DFT results

With r2SCAN, we obtain for Cd_Al in SrAlNbO5 [No. 15] (substitution level 1/4) a lattice parameter a of 6.937 Å, a unit-cell parameter b of 9.264 Å, a length of lattice vector c of 7.566 Å, a mean dopant-site bond length (CN = 4) of 2.114 Å and a volumetric strain based on volume per atom of 3.759 %.
Calculations on Y4GeBiSe2 [No. 10] with r2SCAN yield a lattice parameter a of 7.253 Å, a unit-cell parameter b of 4.210 Å and a length of lattice vector c of 7.355 Å.
With r2SCAN, we obtain for Ca2LaZn2Ga2 [No. 166] a lattice parameter a of 4.427 Å and a length of lattice vector c of 32.32 Å.
With r2SCAN, we obtain for N_C (site 8 of 8) in ordered Hf0.5Ti0.5C [No. 160] (N doping level: 4.17%) a lattice parameter a of 3.181 Å, a length of lattice vector c of 61.93 Å, a mean dopant-site bond length (CN = 6) of 2.292 Å and a volumetric strain based on volume per atom of -0.262 %.
With r2SCAN, we obtain for KGaH [No. 12] a lattice parameter a of 8.091 Å, a unit-cell parameter b of 4.710 Å, a length of lattice vector c of 7.324 Å, a density of 2.809 g/cm3 and a mean K–neighbor distance (4 nearest neighbors) of 2.752 Å.
With r2SCAN, we obtain for Bi_S (site 3 of 3) in Y3MnAlS7 [No. 173] (substitution level 1/14) (remark: not the ground state) a lattice parameter a of 9.784 Å, a length of lattice vector c of 6.223 Å, a mean dopant-site bond length (CN = 5) of 2.998 Å and a volumetric strain based on volume per atom of 3.133 %.
With r2SCAN, we obtain for Sb_W in calcium wolframate [No. 15] (substitution level 1/4) (remark: doubtful) a lattice parameter a of 7.388 Å, a unit-cell parameter b of 11.22 Å, a length of lattice vector c of 5.222 Å and a volumetric strain based on volume per atom of -0.253 %.
With HSE06, we obtain for ordered CdS0.5Se0.5 [No. 59] a lattice parameter a of 3.933 Å, a unit-cell parameter b of 5.580 Å and a length of lattice vector c of 7.883 Å.
Calculations on Cd_Tl (4-fold site) in tetragonal thallium monosulfide [No. 140] (substitution level 1/16) with r2SCAN yield a lattice parameter a of 7.769 Å, a length of lattice vector c of 6.892 Å, a mean dopant-site bond length (CN = 4) of 2.590 Å and a volumetric strain based on volume per atom of -2.663 %.
With r2SCAN, we obtain for In_Ge in tantalum digermanide [No. 153] (substitution level 1/18) a lattice parameter a of 4.989 Å, a length of lattice vector c of 6.791 Å, a mean dopant-site bond length (CN = 10) of 2.853 Å and a volumetric strain based on volume per atom of 1.473 %.
Calculations on Pd3Au2In2 [No. 166] with r2SCAN yield a lattice parameter a of 4.560 Å and a length of lattice vector c of 20.37 Å.
Calculations on Ru_Sn in stannite-type copper cadmium tin sulphide (substitution level 1/4) with HSE06 yield a lattice parameter a of 5.589 Å, a length of lattice vector c of 10.78 Å, a mean dopant-site bond length (CN = 4) of 2.238 Å and a volumetric strain based on volume per atom of -2.202 %.
With PBEsol, we obtain for NpAu2Si2 [No. 139] a lattice parameter a of 4.158 Å and a length of lattice vector c of 10.35 Å. Experimentally, NpAu2Si2 (I4/mmm) has a = 4.248, c = 10.221 Å (diffraction).
Calculations on Ta2Nb4C3 [No. 8] with r2SCAN yield a lattice parameter a of 11.32 Å, a unit-cell parameter b of 3.125 Å and a length of lattice vector c of 7.349 Å.
Calculations on Ir_Co (site 1 of 2) in Ca3Co2O6 [No. 167] (substitution level 1/8) with HSE06 yield a lattice parameter a of 9.037 Å, a length of lattice vector c of 10.46 Å, a mean dopant-site bond length (CN = 6) of 2.094 Å and a volumetric strain based on volume per atom of 0.820 %.
Calculations on Ge_Se (4-fold site) in Bi2Se3O10 [No. 15] (substitution level 1/6) with PBEsol yield a lattice parameter a of 16.06 Å, a unit-cell parameter b of 7.269 Å, a length of lattice vector c of 8.154 Å, a mean dopant-site bond length (CN = 4) of 1.768 Å and a volumetric strain based on volume per atom of -0.848 %.
With r2SCAN, we obtain for P substituting for Ge (next to 4 Ge) in SnGe3 [R3m] (8.33% P) a lattice parameter a of 4.199 Å, a length of lattice vector c of 20.33 Å, a mean dopant-site bond length (CN = 4) of 2.499 Å and a volumetric strain based on volume per atom of 0.101 %.
Calculations on Ti_Nb in Nb4O5 [No. 137] (substitution level 1/16) with r2SCAN yield a lattice parameter a of 6.643 Å, a length of lattice vector c of 4.818 Å, a mean dopant-site bond length (CN = 5) of 2.052 Å and a volumetric strain based on volume per atom of -0.379 %.
Calculations on vacancy-ordered double perovskite rubidium hexaiodotellurate(IV) [No. 128] with HSE06 yield a lattice parameter a of 8.197 Å and a length of lattice vector c of 12.32 Å. Experiment gives it a = 8.136, c = 11.81 Å.
Calculations on S substituting for P in BaPt2P [I41/amd] (1 in 8) with r2SCAN yield a lattice parameter a of 5.246 Å, a length of lattice vector c of 15.22 Å, a mean dopant-site bond length (CN = 4) of 2.374 Å and a volumetric strain based on volume per atom of 0.066 %.
Calculations on Hf2TaWSi2 [No. 31] with r2SCAN yield a lattice parameter a of 3.534 Å, a unit-cell parameter b of 6.924 Å, a length of lattice vector c of 8.297 Å, a density of 12.72 g/cm3, an average nearest-neighbour interatomic distance of 2.607 Å and a mean Hf–neighbor distance (4 nearest neighbors) of 2.744 Å.
With r2SCAN, we obtain for Sn_Al in Ti2AlC MAX phase [No. 194] (Sn doping level: 5.56%) a lattice parameter a of 3.060 Å, a length of lattice vector c of 13.72 Å, a mean dopant-site bond length (CN = 12) of 3.019 Å and a volumetric strain based on volume per atom of 0.387 %.
Calculations on a thin (101)-oriented layer of CaY4Pt5 (~10 Å thick ({510} of the parent cubic lattice)) with PBEsol yield a lattice parameter a of 3.454 Å, a unit-cell parameter b of 17.62 Å, an average nearest-neighbour interatomic distance of 2.811 Å and a vertical distance between the top and bottom atoms of 8.947 Å.
With r2SCAN, we obtain for Zn substituting for Al in a sheet of AlCl3 (1 in 8) a lattice parameter a of 5.985 Å, a vertical distance between the top and bottom atoms of 2.720 Å, a mean dopant-site bond length (CN = 6) of 2.421 Å and a relative change in area per atom of 0.765 %.
Calculations on Hg_Al in Zr6RhAl2 [No. 189] (substitution level 1/6) with r2SCAN yield a lattice parameter a of 8.022 Å, a length of lattice vector c of 3.362 Å, a mean dopant-site bond length (CN = 11) of 3.097 Å and a volumetric strain based on volume per atom of 0.602 %.
With r2SCAN, we obtain for Si_In (site 2 of 3) in ordered In0.6Al0.4P0.2Sb0.8 [No. 8] (substitution level 1/9) a lattice parameter a of 14.56 Å, a unit-cell parameter b of 4.445 Å, a length of lattice vector c of 10.72 Å, a mean dopant-site bond length (CN = 4) of 2.631 Å and a volumetric strain based on volume per atom of -1.058 %.
With r2SCAN, we obtain for Zr6RuBi2 [P31m] a lattice parameter a of 7.986 Å and a length of lattice vector c of 3.681 Å.
With r2SCAN, we obtain for Fe_Co (site 5 of 5) in Ru2Rh3Co5 [No. 156] (Fe doping level: 5%) a lattice parameter a of 2.638 Å, a length of lattice vector c of 20.73 Å, a mean dopant-site bond length (CN = 12) of 2.616 Å and a volumetric strain based on volume per atom of 0.225 %.
With r2SCAN, we obtain for N_O in Zn2BiSbO6 [No. 148] (substitution level 1/18) a lattice parameter a of 5.342 Å, a length of lattice vector c of 15.67 Å, a mean dopant-site bond length (CN = 2) of 1.996 Å and a volumetric strain based on volume per atom of -1.405 %.
With HSE06, we obtain for Na_Ti in ramsdellite-type titanium(IV) oxide (substitution level 1/8) a lattice parameter a of 9.952 Å, a unit-cell parameter b of 2.987 Å, a length of lattice vector c of 4.932 Å, a mean dopant-site bond length (CN = 6) of 2.274 Å and a volumetric strain based on volume per atom of 7.579 %.
Calculations on Hf_Y in Y2BiO2 [No. 139] (Hf doping level: 25%) with r2SCAN yield a lattice parameter a of 3.841 Å, a length of lattice vector c of 12.75 Å, a mean dopant-site bond length (CN = 4) of 2.077 Å and a volumetric strain based on volume per atom of -6.866 %.
With r2SCAN, we obtain for N substituting for O (next to 2 Al) in Ca2MnAlO5 [Ima2] (1 in 20) a lattice parameter a of 14.12 Å, a unit-cell parameter b of 5.614 Å, a length of lattice vector c of 5.351 Å, a mean dopant-site bond length (CN = 2) of 1.790 Å and a volumetric strain based on volume per atom of -1.097 %.